DFT results

compound	symmetry	case	measured	functional	remark	theoretical smallest direct gap [eV]
GeHfO₄	Cmmm	-	-	PBE0	-	3.903
wurtzite ZnO	P6₃mc	-1.5% biaxial strain in the (0001) plane	unstrained ZnO (P63mc): band gap 3.3 eV (298 K)	PBEsol	-	0.698
Mg₃Zn₄O₇	Cm	Cm order with 43% unlike pairs	-	PBEsol	-	1.443
CuAsSe₂	R3m	on the lattice of CuPSe2	-	PBE	doubtful: the gap is so narrow that the bands may be crossed or inverted	0.734
InGa₄Al₃N₈	Cm	+3% uniaxial strain along [001]	-	HSE06@PBE	-	2.723
NaLiBi₂O₆	R3	on the lattice of NaLiNb2O6	-	PBEsol	-	1.025
tetragonal HfO₂	-	at 2 GPa	HfO2 (monoclinic, P21/c) at ambient pressure: smallest direct gap 5.61 eV (powder, 300 K, diffuse reflectance)	HSE06	-	6.268
CdHgSTe	P3m1	-	-	PBE0	-	0.809